According to r2SCANh, MgHgTe2 [I-42d] (remark: without LO-TO splitting) has a highest zone-center phonon frequency of 255 cm⁻¹.
At the r2SCAN+rVV10 level, CdSbAs [#5] shows a lattice thermal conductivity along a at 300 K by the Boltzmann equation in r2SCAN of 3.23 W/(m K), a lattice thermal conductivity along b at 300 K by the Boltzmann equation in r2SCAN of 1.70 W/(m K), a lattice thermal conductivity along c at 300 K by the Boltzmann equation in r2SCAN of 2.08 W/(m K), a free path beyond which half of the heat is carried at 300 K by the Boltzmann equation in r2SCAN of 44.9 nm, a mean lattice thermal conductivity with one isotope of each element at 300 K by the Boltzmann equation in r2SCAN of 2.23 W/(m K) and a share of the heat-carrying phonons' scattering that is by four-phonon collisions at 300 K by the Boltzmann equation in r2SCAN of 12.0 %.
According to an independent-particle absorption spectrum (r2SCAN+rVV10, shifted to HSE06's gap), RbInTe2 [#140] (remark: by direct transitions alone, 0.77 eV above the indirect gap) has a photon energy at which absorption reaches 1 per μm of 2.61 eV.
According to r2SCAN+U, Cu8Fe2O5(PO4)4 [#5] (temperature: 300) (remark: without scattering by spins) has a mean lattice thermal conductivity with one isotope of each element at 300 K by the Boltzmann equation in r2SCAN+U of 1.55 W/(m K).
At the r²SCAN level, CaY2BeO5 [#62] shows a net magnetic moment of 0.00 μB per atom.
According to HSE06, Y2GeP [#12] has a volume of 24.5 Å³ per atom.
At the r2SCAN+rVV10 level, lanthanum diselenide [#71] shows a formation energy of -1.97 eV per atom.
According to HSE06+D3, chalcopyrite In0.5Ga0.5P (remark: without LO-TO splitting) has a highest zone-center phonon frequency of 396 cm⁻¹. As measured, In0.5Ga0.5P (alloy, F-43m) has a highest zone-centre phonon of 372 cm⁻¹ (infrared transmission).
According to r²SCAN, Ce4C2Cl5 [#71] has a formation energy of -1.92 eV per atom.
At the HSE06 level, Ca3SnSe4 [R-3m] shows a calculated least direct gap of 2.06 eV.
According to r2SCAN+rVV10, a (0 0 1) slab of AgGa3As2Te2 [#115] has an ionization potential of 4.49 eV.
According to r2SCAN+rVV10 with independent particles and HSE06's gap, at long wavelengths, CuZn3InS5 [#1] has a long-wave birefringence by independent particles of 0.032 and a long-wave refractive index by independent particles of 2.40.